silver thioarsenite (Ag3AsS3) (R3c) by r2SCAN -> m*_DOS,e 1.11 m₀, minimum directional electron effective mass 0.49 m₀, electron effective mass in the heaviest direction 0.60 m₀, splitting between the lowest and next conduction bands at the conduction band minimum 0.61 eV, density of states effective mass of holes mdh 0.60 m₀, smallest principal effective mass of holes 0.46 m₀
BaAg2Te2 (P-3m1) by r2SCAN+rVV10 -> m*_DOS,e 0.15 m₀, minimum directional electron effective mass 0.15 m₀, electron effective mass in the heaviest direction 0.19 m₀, splitting between the lowest and next conduction bands at the conduction band minimum 0.38 eV, density of states effective mass of holes mdh 0.80 m₀, smallest principal effective mass of holes 0.34 m₀
AgCrTiS4 (P2/m) by r2SCAN+rVV10 -> m*_DOS,e 1.13 m₀, minimum directional electron effective mass 0.24 m₀, electron effective mass in the heaviest direction 17.93 m₀, splitting between the lowest and next conduction bands at the conduction band minimum 0.09 eV, density of states effective mass of holes mdh 0.38 m₀, smallest principal effective mass of holes 0.14 m₀
Mn3As2 (P4_2/nmc) by r2SCAN+rVV10 -> m*_DOS,e 3.95 m₀, minimum directional electron effective mass 1.89 m₀, electron effective mass in the heaviest direction 3.51 m₀, splitting between the lowest and next conduction bands at the conduction band minimum 0.00 eV, density of states effective mass of holes mdh 2.48 m₀, smallest principal effective mass of holes 0.45 m₀
KFeSe2 (C2/c) by r2SCAN -> m*_DOS,e 5.099 m₀, minimum directional electron effective mass 2.324 m₀, electron effective mass in the heaviest direction 13.49 m₀, splitting between the lowest and next conduction bands at the conduction band minimum 0.12 eV, density of states effective mass of holes mdh 1.952 m₀, smallest principal effective mass of holes 0.654 m₀
NaLiBa2Bi2 (P-6m2) by r2SCAN+rVV10 -> m*_DOS,e 0.95 m₀, minimum directional electron effective mass 0.28 m₀, electron effective mass in the heaviest direction 0.61 m₀, splitting between the lowest and next conduction bands at the conduction band minimum 1.06 eV, density of states effective mass of holes mdh 0.26 m₀, smallest principal effective mass of holes 0.09 m₀
Cd7In2Te10 (C2) by r2SCAN+rVV10 -> m*_DOS,e 0.11 m₀, minimum directional electron effective mass 0.12 m₀, electron effective mass in the heaviest direction 0.12 m₀, splitting between the lowest and next conduction bands at the conduction band minimum 1.22 eV, density of states effective mass of holes mdh 1.37 m₀, smallest principal effective mass of holes 0.43 m₀
Mn4Se3S (Pm-3m) by r2SCAN+rVV10 -> m*_DOS,e 2.14 m₀, minimum directional electron effective mass 1.36 m₀, electron effective mass in the heaviest direction 1.36 m₀, splitting between the lowest and next conduction bands at the conduction band minimum 0.00 eV, density of states effective mass of holes mdh 2.70 m₀, smallest principal effective mass of holes 0.56 m₀
LiFeSe2 (I-42d) by r2SCAN+rVV10 -> m*_DOS,e 1.91 m₀, minimum directional electron effective mass 1.81 m₀, electron effective mass in the heaviest direction 2.51 m₀, splitting between the lowest and next conduction bands at the conduction band minimum 0.29 eV, density of states effective mass of holes mdh 1.71 m₀, smallest principal effective mass of holes 0.94 m₀
Sr2ZnO2Br2 (I4/mmm) by r2SCAN+rVV10 -> m*_DOS,e 0.40 m₀, minimum directional electron effective mass 0.32 m₀, electron effective mass in the heaviest direction 0.73 m₀, splitting between the lowest and next conduction bands at the conduction band minimum 1.39 eV, density of states effective mass of holes mdh 1.87 m₀, smallest principal effective mass of holes 0.49 m₀
γ-copper(I) chloride by r2SCAN+rVV10 -> m*_DOS,e 0.28 m₀, minimum directional electron effective mass 0.29 m₀, electron effective mass in the heaviest direction 0.29 m₀, splitting between the lowest and next conduction bands at the conduction band minimum 5.00 eV, density of states effective mass of holes mdh 4.41 m₀, smallest principal effective mass of holes 1.67 m₀ [experiment: electron mass 0.5 m_e (quoted handbook value), hole mass 2 m_e (from emission band temperature shift, exciton-electron collision emission)]
rhombohedral GeSe (R3m) by r2SCAN -> m*_DOS,e 0.80 m₀, minimum directional electron effective mass 0.16 m₀, electron effective mass in the heaviest direction 0.32 m₀, splitting between the lowest and next conduction bands at the conduction band minimum 0.64 eV, density of states effective mass of holes mdh 0.35 m₀, smallest principal effective mass of holes 0.09 m₀
AsSeI (P2_12_12_1) by r2SCAN+rVV10 -> m*_DOS,e 1.348 m₀, minimum directional electron effective mass 0.36 m₀, electron effective mass in the heaviest direction 1.396 m₀, splitting between the lowest and next conduction bands at the conduction band minimum 0.00 eV, density of states effective mass of holes mdh 3.083 m₀, smallest principal effective mass of holes 1.303 m₀
lanthanum nickel manganite (La2NiMnO6) (I4/m) by r2SCAN+U -> m*_DOS,e 1.23 m₀, minimum energy separation to the next conduction band for states near the CBM 1.34 eV, minimum directional electron effective mass 0.90 m₀, electron effective mass in the heaviest direction 1.33 m₀, splitting between the lowest and next conduction bands at the conduction band minimum 1.59 eV, density of states effective mass of holes mdh 2.97 m₀
iodine trichloride (ICl3) (P-1) by r2SCAN+rVV10 -> m*_DOS,e 2.88 m₀, minimum directional electron effective mass 0.46 m₀, electron effective mass in the heaviest direction 9.22 m₀, splitting between the lowest and next conduction bands at the conduction band minimum 0.58 eV, density of states effective mass of holes mdh 2.25 m₀, smallest principal effective mass of holes 1.11 m₀
VSbO5 (P21/m) by r2SCAN+rVV10 -> m*_DOS,e 7.07 m₀, minimum directional electron effective mass 2.97 m₀, electron effective mass in the heaviest direction 19.36 m₀, splitting between the lowest and next conduction bands at the conduction band minimum 0.16 eV, density of states effective mass of holes mdh 10.31 m₀, smallest principal effective mass of holes 2.19 m₀
NaMnSb (Cmcm) by r2SCAN+rVV10 -> m*_DOS,e 1.85 m₀, minimum directional electron effective mass 0.74 m₀, electron effective mass in the heaviest direction 1.81 m₀, splitting between the lowest and next conduction bands at the conduction band minimum 0.17 eV, density of states effective mass of holes mdh 1.46 m₀, smallest principal effective mass of holes 0.20 m₀
cubic BaTiO3 (Pm-3m) by r2SCAN -> m*_DOS,e 2.60 m₀, minimum directional electron effective mass 0.73 m₀, electron effective mass in the heaviest direction 0.73 m₀, splitting between the lowest and next conduction bands at the conduction band minimum 0.00 eV, density of states effective mass of holes mdh 6.69 m₀, smallest principal effective mass of holes 1.96 m₀ [experiment: BaTiO3 (phase not stated): electron mass 10 m_e (smallest effective mass, slightly oxygen-deficient)]
LiMnAuTe2 (P3m1) by r2SCAN+rVV10 -> m*_DOS,e 0.43 m₀, minimum directional electron effective mass 0.52 m₀, electron effective mass in the heaviest direction 0.61 m₀, splitting between the lowest and next conduction bands at the conduction band minimum 0.14 eV, density of states effective mass of holes mdh 1.22 m₀, smallest principal effective mass of holes 0.51 m₀
thallium bismuth sulfide (TlBiS2) (R-3m) by r2SCAN -> m*_DOS,e 0.22 m₀, minimum directional electron effective mass 0.19 m₀, electron effective mass in the heaviest direction 0.31 m₀, splitting between the lowest and next conduction bands at the conduction band minimum 1.51 eV, density of states effective mass of holes mdh 0.27 m₀, smallest principal effective mass of holes 0.25 m₀
CaSi2H4I2 (P3m1) by r2SCAN -> m*_DOS,e 0.46 m₀, minimum directional electron effective mass 0.12 m₀, splitting between the lowest and next conduction bands at the conduction band minimum 1.62 eV, density of states effective mass of holes mdh 1.67 m₀, smallest principal effective mass of holes 0.37 m₀, splitting between the top two valence bands at the VBM 0.00 eV
Zr3I2Br4 (Cm) by r2SCAN -> m*_DOS,e 1.34 m₀, minimum directional electron effective mass 0.57 m₀, electron effective mass in the heaviest direction 1.12 m₀, splitting between the lowest and next conduction bands at the conduction band minimum 0.13 eV, density of states effective mass of holes mdh 1.93 m₀, smallest principal effective mass of holes 0.45 m₀
strontium aluminum niobate (Sr2AlNbO6) (Fm-3m) by r2SCAN+rVV10 -> m*_DOS,e 3.41 m₀, minimum directional electron effective mass 1.14 m₀, electron effective mass in the heaviest direction 1.14 m₀, splitting between the lowest and next conduction bands at the conduction band minimum 0.00 eV, density of states effective mass of holes mdh 5.04 m₀, smallest principal effective mass of holes 1.76 m₀
Rb2Pb4O7 (P-1) by r2SCAN -> m*_DOS,e 0.95 m₀, minimum directional electron effective mass 0.60 m₀, electron effective mass in the heaviest direction 1.77 m₀, splitting between the lowest and next conduction bands at the conduction band minimum 1.24 eV, density of states effective mass of holes mdh 2.30 m₀, smallest principal effective mass of holes 0.81 m₀
Ag4I3Cl (Pm-3m) by r2SCAN+rVV10 -> m*_DOS,e 0.31 m₀, minimum directional electron effective mass 0.31 m₀, electron effective mass in the heaviest direction 0.31 m₀, splitting between the lowest and next conduction bands at the conduction band minimum 0.73 eV, density of states effective mass of holes mdh 1.39 m₀, smallest principal effective mass of holes 0.45 m₀
ZrCuSiAs-type LaMnAsO by r2SCAN -> m*_DOS,e 8.41 m₀, minimum directional electron effective mass 2.90 m₀, electron effective mass in the heaviest direction 13.41 m₀, splitting between the lowest and next conduction bands at the conduction band minimum 0.00 eV, density of states effective mass of holes mdh 2.38 m₀, smallest principal effective mass of holes 0.49 m₀
Tl2HfSe3 (P21/m) by r2SCAN+rVV10 -> m*_DOS,e 1.91 m₀, minimum directional electron effective mass 0.31 m₀, electron effective mass in the heaviest direction 9.01 m₀, splitting between the lowest and next conduction bands at the conduction band minimum 0.33 eV, density of states effective mass of holes mdh 0.47 m₀, smallest principal effective mass of holes 0.14 m₀
rock-salt AgCl (Fm-3m) by r2SCAN -> m*_DOS,e 0.29 m₀, minimum directional electron effective mass 0.29 m₀, electron effective mass in the heaviest direction 0.29 m₀, splitting between the lowest and next conduction bands at the conduction band minimum 5.00 eV, density of states effective mass of holes mdh 6.26 m₀, smallest principal effective mass of holes 0.81 m₀ [experiment: electron mass 0.43 m_e (polaron mass, cyclotron resonance)]
Na2PtH6 (Fm-3m) by r2SCAN -> m*_DOS,e 0.89 m₀, minimum directional electron effective mass 0.43 m₀, electron effective mass in the heaviest direction 0.43 m₀, splitting between the lowest and next conduction bands at the conduction band minimum 3.81 eV, density of states effective mass of holes mdh 9.05 m₀, smallest principal effective mass of holes 1.17 m₀
Cs4BaAs2 (P42/mcm) by r2SCAN+rVV10 -> m*_DOS,e 0.26 m₀, minimum directional electron effective mass 0.22 m₀, electron effective mass in the heaviest direction 0.31 m₀, splitting between the lowest and next conduction bands at the conduction band minimum 0.68 eV, density of states effective mass of holes mdh 1.41 m₀, smallest principal effective mass of holes 0.93 m₀
NaGeSbO5 (C2/c) by r2SCAN -> m*_DOS,e 0.38 m₀, minimum directional electron effective mass 0.37 m₀, electron effective mass in the heaviest direction 0.41 m₀, splitting between the lowest and next conduction bands at the conduction band minimum 3.01 eV, density of states effective mass of holes mdh 3.60 m₀, smallest principal effective mass of holes 1.81 m₀
HgAsO3 (P-31m) by r2SCAN+D4 -> m*_DOS,e 0.23 m₀, minimum energy separation to the next conduction band for states near the CBM 3.63 eV, minimum directional electron effective mass 0.15 m₀, electron effective mass in the heaviest direction 0.30 m₀, splitting between the lowest and next conduction bands at the conduction band minimum 3.75 eV, density of states effective mass of holes mdh 1.63 m₀